ordered Ge0.25Si0.75O2 (C2) by PET-MAD-S 1.6 (machine-learned potential) => atomic volume 14 Å^3/atom
Sn2CSi5 (Cmm2) by PBE => atomic volume 21 Å^3/atom
PdWS3Se (P3m1) by rev-vdW-DF2 => atomic volume 19 Å^3/atom
kochkarite (PbBi4Te7) (P-3m1), +0.75% biaxial strain in the (0001) plane by PET-OMAD-S+D3(BJ) (machine-learned potential) => atomic volume 32 Å^3/atom
ZnHgSSe (P3m1), at 0.5 GPa by PBE => atomic volume 25 Å^3/atom
ordered Ga0.2Al0.8P (I-4m2), -0.5% biaxial strain in the (001) plane by AM05 => atomic volume 21 Å^3/atom
LaAs2 (Cmce) by PBE+D3(BJ) => atomic volume 24 Å^3/atom; vs expt.: LaAs2 (Cc): volume 24.90 Å³/atom (295 K, diffraction)
PdPtZn2 (P4/mmm) by PBE => atomic volume 15 Å^3/atom
ZrGe2SiO8 (P1) by PBEsol => atomic volume 17 Å^3/atom
LiCaGaAs2 (P3m1), -2.4% biaxial strain in the (0001) plane by PBEsol => atomic volume 20 Å^3/atom
VOsC2 (Pnma) by PBE => atomic volume 10 Å^3/atom
CdHgZr2S6 (R32), -1.6% biaxial strain in the (0001) plane by PET-OMAD-S (machine-learned potential) => atomic volume 22 Å^3/atom